| Crystal | Space group | System | Functional | Remark | Result | experimental value |
|---|---|---|---|---|---|---|
| antifluorite rubidium sulfide | Fm-3m | - | GGA-PBEsol | - | lattice constant a 7.679 Å; theoretical density 2.978 g/cm^3; mean nearest-neighbor separation 3.325 Å; minimum distance from Rb to any other atom 3.325 Å | a = 7.65 Å (antifluorite), density = 2912 kg/m³, or 2.912 g/cm³ (298 K) |
| ordered In0.25Ga0.25Al0.5N | Cm | -1.2% uniaxial strain along [010] | HSE06@PBE | - | calculated direct band gap 3.039 eV | - |
| Cs2SiF6 | Fm-3m | - | GGA-PBE | without LO-TO splitting | highest-frequency Γ mode without LO–TO splitting 678 cm-1 | highest zone-centre phonon = 723 cm⁻¹ (powder, infrared absorption in Nujol mull) |
| hafnium ditelluride | Fd-3m | - | SevenNet-l3i5 (machine-learned potential) | - | E_f -0.81 eV/atom | - |
| AlWRu | I4mm | at 16 GPa | GGA-PBE | - | calculated E_g 0.00 eV | - |
| NaLiAl2S4 | C2221 | - | MACE-MPA-0 (machine-learned potential) | without LO-TO splitting | highest-frequency Γ mode without LO–TO splitting 467 cm-1 | - |
| ordered CsPbCl1.5Br1.5 | Cm | +1.6% biaxial strain in the (100) plane, other dimensions held | GGA-PBEsol | - | CBM effective mass 0.26 m_e | - |
| orthorhombic GeS | Pnma | - | DFT-LDA | - | E_f -0.38 eV/atom | formation enthalpy = -69 kJ/mol, or -0.358 eV/atom (298 K) |
| PtBrCl | Cc | - | rev-vdW-DF2 | - | average Pt-site bond length (4 nearest neighbors) 2.391 Å | - |
| ordered Ba0.5Sr0.5Zr0.5Ti0.5O3 | F-43m | - | B3LYP | - | calculated E_g 4.23 eV | - |
| anti-NiAs-type niobium nitride | - | - | GGA-PBE | - | near-Fermi-level density of states (DOS, window half-width ≈ 0.2 eV) 0.204 states/eV per atom; mean magnitude of the group velocity on the Fermi surface 4.525 10⁵ m/s; ħω_p (directional average) 3.292 eV; ħω_p,ab 3.069 eV; unscreened plasma frequency along c 3.696 eV; (ρλ)_avg over directions 21.98 10⁻¹⁶ Ω m² | NbN (Fm-3m): plasma energy = 8.89 eV (film, Drude-Lorentz fit to a published dielectric function), plasma energy = 9.15 eV (film, Drude-Lorentz fit to a published dielectric function) |
| Al6PAs5 | Pm | -4.5% biaxial strain in the (001) plane | PET-OMat-S (machine-learned potential) | - | volume 21.5 A^3/atom | - |
| Sr2SnTiO6 | P4/mmm | - | GGA-PBEsol | doubtful | hole conductivity effective mass (directional harmonic mean) 1.076 m_e | - |
| Cs2PdAgF6 | Fm-3m | - | GGA-PBE | - | calculated E_g 0.00 eV | - |
| Ta3W3N4 | P4mm | +2.25% uniaxial strain along [001], other dimensions held | r²SCAN | - | calculated E_g 0.00 eV | - |
| Sn4GeSi7 | Cm | -2% uniaxial strain along [010] | r2SCAN+rVV10 | - | near-Fermi-level density of states (DOS, window half-width ≈ 0.4 eV) 0.133 states/eV per atom | - |